{"formula": "As1 Ga3 P2", "sg": "P3m1", "case": "-1.5% biaxial strain in the (0001) plane", "xc": "MACE-MPA-0+D3(BJ) (machine-learned potential)", "volume [Å3/atom]": 20.7}
{"formula": "Ge7 Si4 Sn1", "sg": "P1", "case": "-0.8% biaxial strain in the (001) plane", "xc": "GFN1-xTB (tight binding)", "volume [Å3/atom]": 23.7}
{"formula": "B2 MgO", "xc": "DFT-r2SCAN", "volume [Å3/atom]": 9.0, "experiment": "MgO (Fm-3m): volume 9.34 Å³/atom (296 K, diffraction)"}
{"formula": "Mg2 Pb2 S5 Sn1", "sg": "R3m", "case": "+2.4% uniaxial strain along [0001], other dimensions held", "xc": "DFT-PBEsol", "computed energy gap [eV]": 0.19}